Simulation summary

Within DFT-PBEsol, PbCdF4 (P4/mmm) (remark: without LO-TO splitting) is found to have a highest-frequency Γ mode without LO–TO splitting of 368 cm^-1.
Within PET-OMAD-S (machine-learned potential), KBe4As3 (P4/mmm) (remark: without LO-TO splitting) is found to have a highest-frequency Γ mode without LO–TO splitting of 546 cm^-1.
Within DFT-PBEsol, NiMoCl6 (R-3) is found to have a softest optical mode frequency at q = 0 (negative if unstable) of 109.6 cm^-1.
Lu6Al2O (Fm-3m) (on the lattice of Lu6In2O) was studied in DFT (r2SCAN), where its avg. NN distance r_NN equals 2.565 Å and its average Al-site bond length (12 nearest neighbors) equals 3.327 Å.
Within DFT-PBEsol, Co3PtNi2 (P2/m) (+1.5% uniaxial strain along [010]) is found to have a total magnetic moment per atom of 1.14 μB/atom.
Si3Ge5O16 (P1) was studied in TPSS, where its theoretical minimum direct band gap equals 3.704 eV.
Within r2SCAN+D3(BJ), NbMo3Se6Te2 (P3m1) is found to have an atomic volume of 22.0 Å³/atom.
Nb6Cr5Ni (Immm) (on the lattice of Nb6Mo5Ni) was studied in hybrid DFT (HSE06), where its electronic density of states near the Fermi level (within about 0.4 eV) equals 0.705 states/eV per atom.
Within MACE-MPA-0 (machine-learned potential), Zr2TiPt4Si4 (Immm) (+2.4% uniaxial strain along [010], other dimensions held) is found to have a ΔE vs. the undeformed cell of 8.638 meV per atom and a uniaxial stress σ (positive in tension) of 6.859 GPa.
Within DFT (LDA), Ag9Cu3Sn4 (Pm) (-4.5% biaxial strain in the (010) plane) is found to have a theoretical bandgap energy of 0.00 eV.
Within r2SCAN+D4, C12H12Br2Cl2CuN2 (P-1) (+1.5% biaxial strain in the (001) plane) is found to have a largest atomic spin magnetic moment of 0.546 μB.
Within MACE-MPA-0+D3(BJ) (machine-learned potential), LiBiO2 (P21/m) is found to have a compression modulus of 43 GPa.
GaAuTe2 (R-3m) (on the lattice of ScAuTe2) was studied in HISS, where its theoretical bandgap energy equals 0.00 eV.
Within MS-PBEl, Fe7InN2 (Fm-3m) is found to have an electronic density of states near the Fermi level (within about 0.2 eV) of 0.572 states/eV per atom, a spin polarisation in the vicinity of the Fermi level of -45.83 % and a largest atomic spin magnetic moment of 3.128 μB.
Within DFT (r2SCAN), InAl3P2SbAs (Cm) (+2% biaxial strain in the (100) plane, other dimensions held) is found to have an effective mass of electrons of 0.15 m0.
CaPb3Ge2O8 (C2) (-1% uniaxial strain along [010]) was studied in hybrid DFT (HSE06), where its atomic volume equals 15.4 Å³/atom.
Cu3AsSe4 (P-43m) (-3% uniaxial strain along [001]) was studied in PET-OMat-S (machine-learned potential), where its atomic volume equals 22.0 Å³/atom.
Pb2ZrO2Se2 (I4/mmm) was studied in SevenNet-0 (machine-learned potential), where its G_VRH equals 35.57 GPa, its Hill-averaged Young's modulus equals 92.18 GPa, its C11 equals 161.4 GPa, its C12 equals 82.84 GPa, its C13 equals 34.41 GPa and its C33 equals 95.03 GPa.
Within revTPSS, HfSn3O8 (C2/m) (remark: doubtful: it includes the strain energy of another functional's geometry) is found to have an enthalpy of formation of -2.22 eV/atom.
L21 Co2FeSi (+3% uniaxial strain along [111]) was studied in MGGAC, where its electronic density of states near the Fermi level (within about 0.2 eV) equals 0.161 states/eV per atom, its Fermi velocity averaged over the Fermi surface equals 9.575 10⁵ m/s, its spin polarisation in the vicinity of the Fermi level equals 75.20 % and its largest atomic spin magnetic moment equals 3.137 μB. In the lab, unstrained Co2FeSi (L2_1 full Heusler, Fm-3m) shows an ordered moment of 2.6 μB (for Fe, 300 K, XMCD at L2).
U2CoS5 (C2/c) (+4.5% biaxial strain in the (001) plane) was studied in DFT (LDA), where its electronic density of states near the Fermi level (within about 0.4 eV) equals 1.622 states/eV per atom, its spin polarisation in the vicinity of the Fermi level equals 58.57 % and its largest atomic spin magnetic moment equals 1.657 μB.
Within r2SCAN+D3(BJ), Zr2HfS4Se2 (Cm) is found to have an atomic volume of 23.5 Å³/atom.
Within DFT-PBEsol, ZrNi2In5 (I4/mmm) is found to have an atomic volume of 18.3 Å³/atom.
Y2Fe2CGe2 (C2/m) was studied in BEEF-vdW, where its enthalpy of formation equals -0.59 eV/atom.
Pb2SeTe (Imma) was studied in DFT (LDA) (remark: doubtful: it includes the strain energy of another functional's geometry), where its total energy with respect to the P4/mmm-ordered phase equals -15.74 meV per atom.
MgHg2ZnTe4 (P-4m2) (-0.5% uniaxial strain along [001]) was studied in r2SCAN+rVV10+SOC, where its effective mass of electrons equals 0.06 m0.
Within PET-OMAD-S (machine-learned potential), Mg2Zn4S5Te (P3) is found to have a C44 of 20.34 GPa, a Hill-averaged Poisson ratio of 0.333, an aggregate compressional wave velocity V_P of 4.948 km s⁻¹, a polycrystalline shear wave velocity of 2.478 km s⁻¹ and a Debye temperature derived from elastic moduli of 297.2 K.
CsK3S2 (P-4m2) was studied in vdW-DF-C09, where its atomic volume equals 35.3 Å³/atom.
Bi4Te2S (R-3m) was studied in PET-OMat-S+D3(BJ) (machine-learned potential), where its compression modulus equals 51 GPa.
Within hybrid DFT (HSE06), NbCu2Al (P4/mmm) is found to have a compression modulus of 147 GPa.
Within DFT (LDA), In4NPAs2 (P-4m2) is found to have an atomic volume of 23.0 Å³/atom.
LaCu3O4 (Pm-3n) was studied in HSEsol+SOC, where its electronic density of states near the Fermi level (within about 0.4 eV) equals 0.303 states/eV per atom.